| Compound | Symmetry | Case | Theory | Volume [Å³/atom] | experimental value |
|---|---|---|---|---|---|
| Ir1 La1 Sc1 Sr2 | P4/mmm | - | r2SCAN meta-GGA | 38 | - |
| Cu2ZnPbSe4 | I-4 | - | r2SCAN meta-GGA | 24 | - |
| MgCd2S2Te | P3m1 | at 6 GPa | PET-OMAD-S (machine-learned potential) | 24 | - |
| MoS3 | Imma | - | HSE06 hybrid DFT | 19 | - |
| Cu2 S4 Sn1 Zn1 | I-42m | - | r2SCAN meta-GGA | 20 | Cu2 S4 Sn1 Zn1 (I-4): volume = 20.02 Å³/atom (293 K, diffraction) |
| N4 Nb1 Ti3 | Pmmm | - | r2SCAN meta-GGA | 10 | - |
| N2 Se1 Th2 | P-3m1 | - | mBEEF | 20 | - |
| Be1 Li2 Si1 | F-43m | - | DFT-LDA | 11 | - |
| Au6 In1 Sn1 | Fm-3m | - | GAM | 20 | - |
| Cu1 O2 Sb2 Y2 Zn1 | P-4m2 | - | HSE06 hybrid DFT | 19 | - |
| Ba4 O1 Se3 | R-3m | - | r2SCAN meta-GGA | 32 | - |
| YAgSSe | Cmm2 | - | PET-MAD-S 1.6 (machine-learned potential) | 23 | - |
| O4 Sr1 Zn3 | Pm-3m | - | OFR2 | 12 | - |
| RuO2 | P42/mnm | +1% uniaxial strain along [100] | HSE12s | 10 | unstrained RuO2 (P42/mnm): volume = 10.45 Å³/atom (diffraction) |
| Al1 Cu1 Pt1 | P-3m1 | - | EAM (force field) | 14 | - |
| Se | P3_121 | - | vdW-DF2 | 31 | volume = 27.26 Å³/atom (diffraction) |